We ran LDA on a (110) film of CeTe (about 8 Å thick) and found that its calculated band gap is 0.00 eV.
When trigonal ordered MgS0.5Se0.5(11-20) (P3m1) (6.2 Å film) is calculated with PBE+D3(BJ) (remark: doubtful: it includes the strain energy of another functional's geometry), the surface energy is 0.73 J/m².
When trigonal GaBP2 (P3m1) is calculated with PBE, the lattice constant a is 3.526 Å, the lattice constant c is 5.960 Å, the density is 3.687 g/cm³, the mean distance to the nearest neighbour is 2.091 Å and the shortest distance between two atoms is 1.985 Å.
When the (111) surface of AuCu3-type YIn3 (Pm-3m) (5.3 Å film) is calculated with PBEsol, the calculated band gap is 0.00 eV. As measured, bulk YIn3 (Pm-3m) has a band gap of 0 eV (a metal, no gap).
We ran PBE+D3(BJ) on In substituting for Ta in TaNbSSe3 (P3m1) (1 in 4) and found that its density of states within about 0.4 eV of the Fermi level is 0.588 states/eV per atom.
We ran SevenNet-l3i5+D3(BJ) (machine-learned potential) on monoclinic Zn2CdSn3O6 (Cm) and found that its highest zone-centre vibration of the computed cell is 525.6 cm⁻¹ and its energy of mixing from CdSnO2 and ZnSnO2 in the Cm structure is 3.507 meV/atom.
We ran PET-OMat-S (machine-learned potential) on a neutral Ga monovacancy (site 1 of 8) in trigonal ordered GaSe0.75S0.25 (P3m1) (48-atom cell, from the pure elements) (remark: doubtful: it includes the strain energy of another functional's geometry) and found that its formation energy is 1.96 eV.
We ran r2SCAN+rVV10 on 3R-MoTe2 (R3m) and found that its formation energy is -0.30 eV per atom. In experiments on MoTe2 (P21/m), the formation enthalpy is -84 kJ/mol (powder, 298.15 K, quoted from O'Hare and Hope).
We ran LDA on B2 NiAl (Pm-3m) and found that its volume is 11.4 Å³ per atom. As measured, it has a volume of 11.96 Å³/atom (diffraction).
When trigonal ordered NbS1.25Se0.75 (P3m1) is calculated with r²SCAN (remark: doubtful: the average over energy may be far from the value at the Fermi level itself, and can even change the other way), the density of states within about 0.4 eV of the Fermi level is 0.673 states/eV per atom.
We ran r²SCAN on O replacing F (site 3 of 3) in monoclinic ordered Cd0.25Mg0.75F2 (C2/m) (12.5% O) and found that its net spin moment of the cell is 1 μB.
We ran PBE+SOC on orthorhombic ordered TaAs0.5P0.5(010) (Imm2) (3.4 Å film) and found that its electron affinity is 4.79 eV.